Calculations on Sb substituting for W in NiWO4 in P2/c (25% Sb) with DFT-r2SCAN (remark: not the ground state) yield a computed largest spacing between adjacent energy levels near the Fermi level of 1.125 eV and a computed electronic gap between occupied and empty levels of 0.000 eV. Measurements on undoped NiWO4 (monoclinic wolframite, P2/c) find a band gap of 3.0 eV (powder, 300 K, optical absorption). With DFT-PBEsol, we obtain for Al substituting for Ga in In2GaN3 in Cc (1 in 6) a computed largest spacing between adjacent energy levels near the Fermi level of 0.374 eV and a computed electronic gap between occupied and empty levels of 0.374 eV. With DFT-HSE06, we obtain for Zn2SnSiP4 in I-4 a computed largest spacing between adjacent energy levels near the Fermi level of 1.944 eV and a computed electronic gap between occupied and empty levels of 1.944 eV. Calculations on substitutional Ir on the Si site (site 2 of 2) in coesite (SiO2) in C2/c (on 1 of 8 sublattice sites) with DFT-HSE06 yield a computed largest spacing between adjacent energy levels near the Fermi level of 2.370 eV, a computed electronic gap between occupied and empty levels of 2.370 eV, a total magnetic moment per cell of 1 Bohr magnetons and a maximum atom-resolved spin moment of 0.497 Bohr magnetons. In experiments on undoped SiO2 (quartz, P3121), the band gap is 9.0 eV (approximate).